Calculated properties

Q: What does PET-OMAD-S (machine-learned potential) give for ZnNbPt2 (P4/mmm) (remark: without LO-TO splitting)?
A: The highest Γ-point phonon frequency is 222 1/cm.

Task: estimate the PET-OMat-S (machine-learned potential) result for BiIn6Ba2Sb (Amm2) (remark: without LO-TO splitting).
Answer: highest Γ-point phonon frequency 129 1/cm

Task: estimate the DFT (PBEsol) result for K2S2O5 (P21/m) (biaxially strained by -0.75% in the (001) plane) (remark: without LO-TO splitting).
Answer: highest Γ-point phonon frequency 1152 1/cm

Q: What does DFT (PBEsol) give for CsH2I (Pmmn) (biaxially strained by +2.4% in the (001) plane) (remark: without LO-TO splitting)?
A: The highest Γ-point phonon frequency is 4066 1/cm.

Task: estimate the SevenNet-l3i5 (machine-learned potential) result for Mo2HfSiC4 (P3m1) (remark: doubtful: it relaxed to a cell whose proportions differ from the given one's by over 8%; without LO-TO splitting).
Answer: highest Γ-point phonon frequency 867 1/cm

Task: estimate the r2SCAN meta-GGA result for Nb2B (R-3m) (in the unit cell of Zr2B) (remark: without LO-TO splitting).
Answer: highest Γ-point phonon frequency 631 1/cm

Task: estimate the HSE12s result for AlPtTi6 (Pm-3) (remark: without LO-TO splitting).
Answer: highest Γ-point phonon frequency 354 1/cm

Task: estimate the DFT-LDA result for AuSr2Sb (Amm2) (remark: without LO-TO splitting).
Answer: highest Γ-point phonon frequency 153 1/cm

Task: estimate the r2SCAN meta-GGA result for TiAg3KSe4 (P-43m) (remark: without LO-TO splitting).
Answer: highest Γ-point phonon frequency 320 1/cm

Task: estimate the optPBE-vdW result for InScAg2Br6 (R3) (remark: without LO-TO splitting).
Answer: highest Γ-point phonon frequency 208 1/cm

Task: estimate the r2SCAN meta-GGA result for TlHg2AgSe2S2 (Cm) (remark: without LO-TO splitting).
Answer: highest Γ-point phonon frequency 255 1/cm

Q: What does BEEF-vdW give for 1T-SiTe2 (P-3m1) (-2% uniaxial strain along [11-20]) (remark: without LO-TO splitting)?
A: The highest Γ-point phonon frequency is 294 1/cm.

Q: What does HSE06 hybrid DFT give for ZnHg2Cd2S5 (R3m) (biaxially strained by +1.5% in the (0001) plane) (remark: without LO-TO splitting)?
A: The highest Γ-point phonon frequency is 317 1/cm.

Task: estimate the DFT (PBEsol) result for B3AlN3As (Amm2) (1.5 GPa) (remark: without LO-TO splitting).
Answer: highest Γ-point phonon frequency 1240 1/cm

Task: estimate the DFT (PBEsol) result for CrB-type calcium monosilicide (ε_[100] = -2%, uniaxial) (remark: without LO-TO splitting).
Answer: highest Γ-point phonon frequency 381 1/cm
In experiments on CaSi (Cmcm), the highest zone-centre phonon is 355.9 cm⁻¹ (film, micro-Raman at room temperature).

Task: estimate the DFT (PBEsol) result for CaScNi2As2 (P-3m1) (remark: without LO-TO splitting).
Answer: highest Γ-point phonon frequency 287 1/cm

Q: What does MACE-MPA-0 (machine-learned potential) give for HfTi2C3 (P3m1) (remark: without LO-TO splitting)?
A: The highest Γ-point phonon frequency is 551 1/cm.

Task: estimate the DFT (PBEsol) result for Ta2HfC3 (Immm) (remark: without LO-TO splitting).
Answer: highest Γ-point phonon frequency 653 1/cm

Q: What does vdW-DF2 give for Sn2CuPd (Fm-3m) (remark: without LO-TO splitting)?
A: The highest Γ-point phonon frequency is 78 1/cm.

Q: What does DFT (PBEsol) give for K4Se3S (P3m1) (remark: without LO-TO splitting)?
A: The highest Γ-point phonon frequency is 354 1/cm.

Task: estimate the DFT (PBEsol) result for GaZn2PN4 (I-4) ((001) biaxial strain, ε∥ = +3%, ε⊥ = 0) (remark: without LO-TO splitting).
Answer: highest Γ-point phonon frequency 812 1/cm

Task: estimate the vdW-DF result for HgP2 (P63/mmc) (2 GPa) (remark: doubtful: it relaxed to a cell whose proportions differ from the given one's by over 8%; without LO-TO splitting).
Answer: highest Γ-point phonon frequency 479 1/cm

Task: estimate the MACE-MPA-0 (machine-learned potential) result for BaPtP2 (P2/m) (remark: without LO-TO splitting).
Answer: highest Γ-point phonon frequency 346 1/cm

Q: What does rVV10 give for SnZrS2Se2 (Cm) (remark: without LO-TO splitting)?
A: The highest Γ-point phonon frequency is 307 1/cm.

Q: What does PET-OMat-S (machine-learned potential) give for BaAu2Cu3 (P6/mmm) (remark: without LO-TO splitting)?
A: The highest Γ-point phonon frequency is 198 1/cm.

Q: What does PET-OMat-S (machine-learned potential) give for Au3PSSe3 (Cm) (remark: without LO-TO splitting)?
A: The highest Γ-point phonon frequency is 411 1/cm.

Q: What does r2SCAN meta-GGA give for Ta4Ba5O15 (P-3m1) (biaxially strained by +3% in the (0001) plane) (remark: without LO-TO splitting)?
A: The highest Γ-point phonon frequency is 840 1/cm.

Q: What does HSE06 hybrid DFT give for Hf4P (Pm-3m) (remark: without LO-TO splitting)?
A: The highest Γ-point phonon frequency is 504 1/cm.

Q: What does r2SCAN meta-GGA give for Mg2OS (Pmmn) (4 GPa) (remark: without LO-TO splitting)?
A: The highest Γ-point phonon frequency is 651 1/cm.

Task: estimate the PET-OMat-S (machine-learned potential) result for Al5LaY4 (P4/mmm) (remark: without LO-TO splitting).
Answer: highest Γ-point phonon frequency 227 1/cm

Task: estimate the HSE12 result for PtNb2 (I4/mcm) (remark: without LO-TO splitting).
Answer: highest Γ-point phonon frequency 278 1/cm

Q: What does PET-MAD-S 1.6 (machine-learned potential) give for HfAsN (P4/nmm) (remark: without LO-TO splitting)?
A: The highest Γ-point phonon frequency is 667 1/cm.